Computed values

Formula & Symmetry & Case & lab value & Method & Remark & Result \\
\hline
NiAgBi4 & P4/mmm & on the lattice of NiAgIn4 & - & MN15-L & - & theoretical electronic band gap 0.00 eV \\
UAuC2 & P4/nmm & - & - & HSE06 hybrid DFT & doubtful & volume per atom 16.0 Å3/atom \\
Na2BiSbO4 & C2, No. 5 & - & - & r2SCAN meta-GGA & - & CBM effective mass 0.40 m_e \\
intermetallic Sc3TaCo4 & P4/mmm, No. 123 & under biaxial strain of +2% in the (001) plane & - & TPSS & - & electronic DOS in a window of about ±0.2 eV centered on the Fermi energy 0.993 states/eV per atom \\
zirconium tantalum carbide ZrTa3C2 & C2/m, No. 12 & - & - & r2SCAN meta-GGA & - & calculated density 12.55 g/cc; average nearest-neighbour interatomic distance 2.209 Å; unit cell dimension a 10.09 Å; unit cell dimension b 6.316 Å; length of lattice vector c 7.413 Å; conventional-cell β 132.5 deg \\
dizirconium silicide (Zr2Si) & I4/mcm, No. 140 & - & formation enthalpy = -50 kcal/mol (CuAl2 type, 298 K) & DFT-LDA & doubtful: it includes the strain energy of another functional's geometry & formation energy per atom -0.82 eV/atom \\
BaSr2RuSb2O6 & P3m1, No. 156 & under biaxial strain of +3% in the (0001) plane & - & PBEsol+DMFT & - & largest screened d-shell local moment in the paramagnetic phase 0.038 μ_B; largest instantaneous d-shell moment m_inst 0.993 μ_B; effective mass enhancement 1.034 \\
rubidium potassium zinc telluride RbKZnTe & F-43m, No. 216 & - & - & DFT (PBEsol) & - & volume per atom 35.2 Å3/atom \\
yttrium aluminum tantalum oxide YAlTa2O8 & I-4, No. 82 & - & - & DFT (PBEsol) & - & formation energy per atom -3.10 eV/atom \\
magnesium hafnate (MgHfO3) & R-3, No. 148 & - & - & r2SCAN meta-GGA & - & calculated density 7.338 g/cc; average nearest-neighbour interatomic distance 2.027 Å; unit cell dimension a 5.286 Å; length of lattice vector c 14.07 Å; Mg-site bond length averaged over the 6 nearest neighbours 2.130 Å \\
C14H10N4O4 & P-1, No. 2 & 0.5 GPa & C14H10N4O4 (P-1): a = 3.684, b = 7.582, c = 12.451 Å (single crystal, 298 K, single-crystal X-ray diffraction, on the paper's own axes) & HSE06+D3 & - & unit cell dimension a 3.666 Å; unit cell dimension b 7.464 Å; length of lattice vector c 12.19 Å; calculated density 1.532 g/cc; average nearest-neighbour interatomic distance 1.138 Å; minimum first-shell distance around N 1.154 Å \\
L12 TiCo3 & - & uniaxial strain ∥ [111]: +0.75% & - & PBEsol+SOC & - & electronic DOS in a window of about ±0.2 eV centered on the Fermi energy 1.342 states/eV per atom; largest single-site spin moment (m_max) 0.960 μ_B; largest single-atom μ_orb (magnitude) 0.049 μ_B \\
tin germanide SnGe & P6_3/mmc, No. 194 & - & - & MS2 & doubtful: it includes the strain energy of another functional's geometry & energy per atom referenced to the Amm2 structure 40.94 meV per atom \\
scandium nickel carbide ScNiC2 & P4/nmm, No. 129 & - & - & DFT (PBEsol) & - & C33 425.0 GPa; C44 74.76 GPa; Poisson's ratio ν_H in the Hill approximation 0.281; polycrystalline longitudinal sound velocity 7.966 km s⁻¹; transverse elastic wave velocity in the polycrystal 4.394 km s⁻¹; Debye temperature Θ_D from the average sound velocity 677.5 K \\
orthorhombic potassium niobate & - & 10 GPa & KNbO3 (Amm2) at ambient pressure: volume = 12.94 Å³/atom (diffraction) & vdW-DF2 & - & volume per atom 13.0 Å3/atom \\
strontium ruthenium cobalt oxide Sr2RuCoO6 & C2/m, No. 12 & - & - & BLYP & - & electronic DOS in a window of about ±0.2 eV centered on the Fermi energy 1.072 states/eV per atom \\